| Compound | Symmetry | Case | Method | Remark | Result | experiment |
|---|---|---|---|---|---|---|
| NbO9Sr3Ti2 | #123 | -3% equibiaxial strain in (001) | PBE | - | total energy per atom referenced to zero strain 28.68 meV atom⁻¹; average in-plane stress (σ_xx + σ_yy)/2 (tensile > 0) -12.71 GPa | - |
| BGaN3Sc | #156 | - | PBE | - | average volume per atom 11 Å^3/atom | - |
| ZrHf3O8 | Cmmm | - | PBEsol | - | density 8.329 g cm⁻³; average nearest-neighbor distance 2.085 Å; length of lattice vector a 6.835 Å; b lattice parameter 6.842 Å; unit-cell parameter c 6.435 Å; mean bond length between the Hf site and its 6 nearest neighbours 2.085 Å | - |
| Cd4HgSe5 | I-4m2 | - | PBEsol+D3(BJ) | - | lowest zone-center optical phonon frequency (negative if imaginary) 20.94 1/cm | - |
| hexagonal lutetium sesquioxide | - | - | HSE06@PBE | - | calculated band-gap energy 5.8 eV | Lu2O3 (Ia-3): band gap 5.5 eV |
| Bi4SeTe5 | - | 2D slab, +2.4% in-plane uniaxial strain perpendicular to the shortest lattice vector | PBEsol | - | calculated smallest valence-to-conduction band gap at the same k-point 1.033 eV | - |
| hexagonal magnesium diboride | - | - | PBE | - | bulk modulus K 148 GPa | bulk modulus 151 GPa (X-ray powder diffraction in diamond anvil cell) |
| manganese monoselenide (MnSe) | #194 | under 4 GPa | revPBE | not the ground state | average volume per atom 19 Å^3/atom | MnSe (P63mc) at ambient pressure: volume 24.70 Å³/atom (diffraction) |